First-principles data

At the DFT (PBEsol) level, CuAu-ordered Ga2AsP [P-4m2] shows a modulus of rigidity (Hill average) of 48.09 GPa, an aggregate Young's modulus Y (VRH) of 119.4 GPa, a frequency of the highest optical mode at Γ in the computed cell of 343.5 cm^-1, an enthalpy of mixing ΔH_mix from the F-43m end members GaAs and GaP of 8.334 meV/atom, a Poisson's ratio from the Hill-averaged bulk and shear moduli of 0.241 and a polycrystalline longitudinal elastic wave velocity v_l of 5.435 km s⁻¹.
According to PET-OMAD-S (machine-learned potential), VW [Pm-3m, No. 221] has a modulus of rigidity (Hill average) of 61.28 GPa, an aggregate Young's modulus Y (VRH) of 169.1 GPa, a frequency of the highest optical mode at Γ in the computed cell of 295.5 cm^-1, a mixing energy relative to V and W in the Im-3m structure of -85.63 meV/atom, a Poisson's ratio from the Hill-averaged bulk and shear moduli of 0.380 and a polycrystalline longitudinal elastic wave velocity v_l of 4.805 km s⁻¹.
At the DFT (PBEsol) level, Y3TiN4 [Pm-3m, No. 221] shows a modulus of rigidity (Hill average) of 142.6 GPa, an aggregate Young's modulus Y (VRH) of 342.1 GPa, a frequency of the highest optical mode at Γ in the computed cell of 507.1 cm^-1, a Poisson's ratio from the Hill-averaged bulk and shear moduli of 0.200, a polycrystalline longitudinal elastic wave velocity v_l of 8.030 km s⁻¹ and a transverse wave speed c_T in a polycrystalline solid of 4.919 km s⁻¹.
At the MACE-MPA-0 (machine-learned potential) level, AlRu [P6_3/mmc, No. 194] (constrained to the AlCu lattice) shows a modulus of rigidity (Hill average) of 81.35 GPa, an aggregate Young's modulus Y (VRH) of 218.2 GPa, a second-order elastic constant C11 of 375.0 GPa, a second-order elastic constant C12 of 193.3 GPa, a second-order elastic constant C13 of 149.0 GPa and a second-order elastic constant C33 of 338.2 GPa. Experimentally, unstrained AlRu (Pm-3m) has a shear modulus of 106 GPa (polycrystal, experimental column of Table 8). Experimentally, unstrained AlRu (B2, Pm-3m) has a Young's modulus of 267 GPa.
At the PET-OMAD-S (machine-learned potential) level, YScCu2 [Fm-3m, No. 225] shows a modulus of rigidity (Hill average) of 29.41 GPa, an aggregate Young's modulus Y (VRH) of 78.65 GPa, a frequency of the highest optical mode at Γ in the computed cell of 202.4 cm^-1, an enthalpy of mixing ΔH_mix from the Pm-3m end members YCu and ScCu of 22.48 meV/atom, a Poisson's ratio from the Hill-averaged bulk and shear moduli of 0.337 and a polycrystalline longitudinal elastic wave velocity v_l of 4.504 km s⁻¹.
According to MACE-MPA-0 (machine-learned potential), TiNb2N3 [P-6m2, No. 187] has a modulus of rigidity (Hill average) of 144.3 GPa, an aggregate Young's modulus Y (VRH) of 380.3 GPa, a second-order elastic constant C11 of 601.6 GPa, a second-order elastic constant C12 of 216.0 GPa, a second-order elastic constant C13 of 193.1 GPa and a second-order elastic constant C33 of 719.9 GPa.
According to DFT (PBEsol), ZnO (zinc monoxide) [F-43m, No. 216] (uniaxially strained by +1% along [001]) has a modulus of rigidity (Hill average) of 38.95 GPa, an aggregate Young's modulus Y (VRH) of 107.3 GPa, a strain energy of 0.153 meV/atom, a Poisson's ratio from the Hill-averaged bulk and shear moduli of 0.378 and a polycrystalline longitudinal elastic wave velocity v_l of 5.880 km s⁻¹. As measured, unstrained ZnO (P63mc) has a Young's modulus of 125 GPa (ceramic, approximate, extrapolated to zero porosity, ultrasonic velocity) and a longitudinal speed of sound of 6.33 km/s. As measured, unstrained ZnO (hexagonal, P63mc) has a shear modulus of 45 GPa (polycrystal, 293 K). As measured, unstrained ZnO (wurtzite, P63mc) has a Poisson's ratio of 0.357 (single crystal, 293 K, Hill average from single-crystal constants, ultrasonic pulse).
At the DFT (PBEsol) level, γ-copper monobromide (P = 1.5 GPa) shows a modulus of rigidity (Hill average) of 11.80 GPa, an aggregate Young's modulus Y (VRH) of 33.30 GPa, a second-order elastic constant C11 of 71.19 GPa, a second-order elastic constant C12 of 58.48 GPa and a second-order elastic constant C44 of 17.84 GPa. Measurements on CuBr (F-43m) at ambient pressure find a C11 of 43.5 GPa, a C12 of 34.9 GPa and a C44 of 14.7 GPa.
At the DFT (PBE) level, ScInN2 [P3m1, No. 156] shows a modulus of rigidity (Hill average) of 48.11 GPa, an aggregate Young's modulus Y (VRH) of 128.4 GPa, a second-order elastic constant C11 of 212.1 GPa, a second-order elastic constant C12 of 110.1 GPa and a second-order elastic constant C13 of 94.11 GPa.
According to DFT (PBEsol), FeSi-type ruthenium monosilicide [P2_13, No. 198] has a modulus of rigidity (Hill average) of 110.8 GPa, an aggregate Young's modulus Y (VRH) of 286.5 GPa, a relative energy E_rel vs. the CsCl-type polymorph of 11.36 meV/atom, a Poisson's ratio from the Hill-averaged bulk and shear moduli of 0.293 and a polycrystalline longitudinal elastic wave velocity v_l of 6.739 km s⁻¹.
At the PET-OMAD-S (machine-learned potential) level, TiSi3C4 [P3m1, No. 156] shows a modulus of rigidity (Hill average) of 105.1 GPa, an aggregate Young's modulus Y (VRH) of 267.1 GPa, a second-order elastic constant C11 of 391.9 GPa, a second-order elastic constant C12 of 108.9 GPa, a second-order elastic constant C13 of 80.58 GPa and a second-order elastic constant C33 of 427.0 GPa.
According to DFT (PBEsol), Ge (germanium) (-0.75% equibiaxial strain in (001)) has a modulus of rigidity (Hill average) of 48.83 GPa, an aggregate Young's modulus Y (VRH) of 119.2 GPa, a strain energy of 1.132 meV/atom, a mean in-plane stress (negative in compression) of -0.975 GPa, a Poisson's ratio from the Hill-averaged bulk and shear moduli of 0.221 and a polycrystalline longitudinal elastic wave velocity v_l of 5.051 km s⁻¹. When Ge (Fd-3m) is measured, the shear modulus is 54.5 GPa (isotropic aggregate from single-crystal elastic constants). When unstrained Ge (Fd-3m) is measured, the Young's modulus is 133 GPa (single crystal, 298 K, whisker, along its axis), the Poisson's ratio is 0.28 and the longitudinal speed of sound is 5400 m/s, or 5.4 km/s.
At the DFT (PBE) level, AlSb (aluminium antimonide) shows a modulus of rigidity (Hill average) of 28.83 GPa, an aggregate Young's modulus Y (VRH) of 72.45 GPa, a second-order elastic constant C11 of 76.73 GPa, a second-order elastic constant C12 of 36.03 GPa, a second-order elastic constant C44 of 36.41 GPa and a Poisson's ratio from the Hill-averaged bulk and shear moduli of 0.257. In experiments on AlSb (F-43m), the shear modulus is 33 GPa (polycrystal, 298 K), the Young's modulus is 83 GPa (polycrystal, 298 K), the C11 is 89.4 GPa (300 K), the C12 is 43.41 GPa (zinc blende, 300 K), the C44 is 40.7 GPa (cubic) and the Poisson's ratio is 0.26 (polycrystal, 298 K).
According to PET-OMAD-S (machine-learned potential), Nb (columbium) has a modulus of rigidity (Hill average) of 22.19 GPa, an aggregate Young's modulus Y (VRH) of 63.39 GPa, a second-order elastic constant C11 of 196.3 GPa, a second-order elastic constant C12 of 123.0 GPa, a second-order elastic constant C44 of 15.66 GPa and a Poisson's ratio from the Hill-averaged bulk and shear moduli of 0.428. In experiments on it, the shear modulus is 37.5 GPa (bcc), the Young's modulus is 108 GPa (A2), the C11 is 246 GPa (single crystal, 300 K), the C12 is 134 GPa (single crystal, 300 K), the C44 is 29 GPa (bcc) and the Poisson's ratio is 0.38.
According to PET-OMat-S (machine-learned potential), Ag2CuRu [P3m1, No. 156] has a modulus of rigidity (Hill average) of 47.11 GPa, an aggregate Young's modulus Y (VRH) of 127.0 GPa, a second-order elastic constant C11 of 240.1 GPa, a second-order elastic constant C12 of 127.3 GPa, a second-order elastic constant C13 of 83.28 GPa and a second-order elastic constant C33 of 201.3 GPa.
According to DFT (PBE), Li4H3Cl [Pm-3m, No. 221] has a modulus of rigidity (Hill average) of 28.43 GPa, an aggregate Young's modulus Y (VRH) of 66.27 GPa, a frequency of the highest optical mode at Γ in the computed cell of 771.5 cm^-1, a Poisson's ratio from the Hill-averaged bulk and shear moduli of 0.166, a polycrystalline longitudinal elastic wave velocity v_l of 7.718 km s⁻¹ and a transverse wave speed c_T in a polycrystalline solid of 4.886 km s⁻¹.
According to DFT (PBE), CdZnS2 [P3m1] has a modulus of rigidity (Hill average) of 22.87 GPa, an aggregate Young's modulus Y (VRH) of 60.84 GPa, a second-order elastic constant C11 of 88.11 GPa, a second-order elastic constant C12 of 44.98 GPa and a second-order elastic constant C13 of 39.32 GPa.
At the DFT-LDA level, Li4IBr3 [Pm-3m] shows a modulus of rigidity (Hill average) of 20.01 GPa, an aggregate Young's modulus Y (VRH) of 49.37 GPa, a frequency of the highest optical mode at Γ in the computed cell of 321.6 cm^-1, an enthalpy of mixing ΔH_mix from the Fm-3m end members LiBr and LiI of 23.28 meV/atom, a Poisson's ratio from the Hill-averaged bulk and shear moduli of 0.234 and a polycrystalline longitudinal elastic wave velocity v_l of 3.778 km s⁻¹.
According to PET-OMAD-S (machine-learned potential), alpha-molybdenum diboride (P = 10 GPa) has a modulus of rigidity (Hill average) of 180.3 GPa, an aggregate Young's modulus Y (VRH) of 447.9 GPa, a second-order elastic constant C11 of 599.3 GPa, a second-order elastic constant C12 of 104.9 GPa, a second-order elastic constant C13 of 215.6 GPa and a second-order elastic constant C33 of 361.1 GPa. When MoB2 (phase not stated) at ambient pressure is measured, the Young's modulus is 569 GPa.
According to DFT (PBEsol), K2Li2TeS [Imma, No. 74] has a modulus of rigidity (Hill average) of 13.73 GPa, an aggregate Young's modulus Y (VRH) of 34.09 GPa, a frequency of the highest optical mode at Γ in the computed cell of 376.7 cm^-1, an enthalpy of mixing ΔH_mix from the P4/nmm end members KLiTe and KLiS of 28.65 meV/atom, a Poisson's ratio from the Hill-averaged bulk and shear moduli of 0.242 and a polycrystalline longitudinal elastic wave velocity v_l of 3.832 km s⁻¹.
At the PET-OMAD-S (machine-learned potential) level, A15 Ta3Sb shows a modulus of rigidity (Hill average) of 90.54 GPa, an aggregate Young's modulus Y (VRH) of 234.0 GPa, a second-order elastic constant C11 of 350.9 GPa, a second-order elastic constant C12 of 106.3 GPa, a second-order elastic constant C44 of 73.91 GPa and a Poisson's ratio from the Hill-averaged bulk and shear moduli of 0.292.
At the PET-OMat-S (machine-learned potential) level, Ti3CdN [Pm-3m, No. 221] shows a modulus of rigidity (Hill average) of 69.09 GPa, an aggregate Young's modulus Y (VRH) of 179.3 GPa, a second-order elastic constant C11 of 245.9 GPa, a second-order elastic constant C12 of 98.64 GPa, a second-order elastic constant C44 of 66.20 GPa and a Poisson's ratio from the Hill-averaged bulk and shear moduli of 0.298.
At the PET-OMAD-S (machine-learned potential) level, B20 CoSi [P213] (at 3 GPa) shows a modulus of rigidity (Hill average) of 125.1 GPa, an aggregate Young's modulus Y (VRH) of 319.6 GPa, a second-order elastic constant C11 of 402.8 GPa, a second-order elastic constant C12 of 158.1 GPa, a second-order elastic constant C44 of 126.9 GPa and a Poisson's ratio from the Hill-averaged bulk and shear moduli of 0.278. As measured, CoSi (P213) at ambient pressure has a C11 of 354.3 GPa (single crystal, 6.5 K, sound velocities), a C12 of 133.2 GPa (single crystal, 6.5 K, sound velocities) and a C44 of 118.5 GPa (single crystal, 6.5 K, sound velocities).
According to PBEsol+D3(BJ), SrMg3O4 [Pm-3m, No. 221] has a modulus of rigidity (Hill average) of 93.35 GPa, an aggregate Young's modulus Y (VRH) of 224.4 GPa, a Poisson's ratio from the Hill-averaged bulk and shear moduli of 0.202, a polycrystalline longitudinal elastic wave velocity v_l of 7.928 km s⁻¹, a transverse wave speed c_T in a polycrystalline solid of 4.845 km s⁻¹ and a Debye temperature Θ_D from the average sound velocity of 701.2 K.
According to DFT (PBEsol), cubic boron monoarsenide has a modulus of rigidity (Hill average) of 128.0 GPa, an aggregate Young's modulus Y (VRH) of 294.6 GPa, a second-order elastic constant C11 of 277.0 GPa, a second-order elastic constant C12 of 72.86 GPa and a second-order elastic constant C44 of 148.8 GPa. In the lab, it shows a shear modulus of 128 GPa (zinc blende, single crystal, from measured elastic constants), a Young's modulus of 388 GPa (cubic, single crystal), a C11 of 285 GPa (zinc blende, single crystal, surface acoustic waves and picosecond ultrasonics), a C12 of 79.5 GPa (cubic, single crystal, 298 K) and a C44 of 149 GPa (cubic, single crystal, 298 K).
At the PET-OMat-S (machine-learned potential) level, TiWMoAl5 [P4/mmm, No. 123] shows a modulus of rigidity (Hill average) of 49.56 GPa, an aggregate Young's modulus Y (VRH) of 132.5 GPa, a second-order elastic constant C11 of 176.2 GPa, a second-order elastic constant C12 of 158.6 GPa, a second-order elastic constant C13 of 84.63 GPa and a second-order elastic constant C33 of 213.9 GPa.
At the PET-OMAD-S (machine-learned potential) level, In2AlSb3 [P3m1, No. 156] shows a modulus of rigidity (Hill average) of 24.07 GPa, an aggregate Young's modulus Y (VRH) of 61.41 GPa, a second-order elastic constant C11 of 81.66 GPa, a second-order elastic constant C12 of 28.90 GPa, a second-order elastic constant C13 of 25.33 GPa and a second-order elastic constant C33 of 88.75 GPa.
According to PET-OMAD-S (machine-learned potential), GaBSb2 [P-4m2, No. 115] has a modulus of rigidity (Hill average) of 38.17 GPa, an aggregate Young's modulus Y (VRH) of 96.72 GPa, a second-order elastic constant C11 of 125.2 GPa, a second-order elastic constant C12 of 28.56 GPa, a second-order elastic constant C13 of 50.79 GPa and a second-order elastic constant C33 of 113.1 GPa.
At the MEAM (force field) level, Li5Mg3 [Cmmm] shows a modulus of rigidity (Hill average) of 11.13 GPa, an aggregate Young's modulus Y (VRH) of 27.44 GPa, a frequency of the highest optical mode at Γ in the computed cell of 274.0 cm^-1, a Poisson's ratio from the Hill-averaged bulk and shear moduli of 0.233, a polycrystalline longitudinal elastic wave velocity v_l of 5.355 km s⁻¹ and a transverse wave speed c_T in a polycrystalline solid of 3.161 km s⁻¹.
At the PET-OMAD-S (machine-learned potential) level, L21 YPd2Sn shows a modulus of rigidity (Hill average) of 27.09 GPa, an aggregate Young's modulus Y (VRH) of 75.37 GPa, a second-order elastic constant C11 of 142.7 GPa, a second-order elastic constant C12 of 101.8 GPa, a second-order elastic constant C44 of 32.73 GPa and a Poisson's ratio from the Hill-averaged bulk and shear moduli of 0.391.
At the PET-OMAD-S (machine-learned potential) level, TiAlN2 [P4/mmm, No. 123] shows a modulus of rigidity (Hill average) of 179.8 GPa, an aggregate Young's modulus Y (VRH) of 426.6 GPa, a second-order elastic constant C11 of 537.7 GPa, a second-order elastic constant C12 of 51.44 GPa, a second-order elastic constant C13 of 118.9 GPa and a second-order elastic constant C33 of 391.0 GPa. In the lab, Ti0.5Al0.5N (alloy) shows a Young's modulus of 450 GPa (film, approximate, sputtered coating, residual stress -1.5 GPa).
According to PET-OMAD-S (machine-learned potential), GaIn2P3 [P3m1, No. 156] has a modulus of rigidity (Hill average) of 33.59 GPa, an aggregate Young's modulus Y (VRH) of 86.59 GPa, a second-order elastic constant C11 of 118.0 GPa, a second-order elastic constant C12 of 45.01 GPa, a second-order elastic constant C13 of 38.96 GPa and a second-order elastic constant C33 of 133.9 GPa.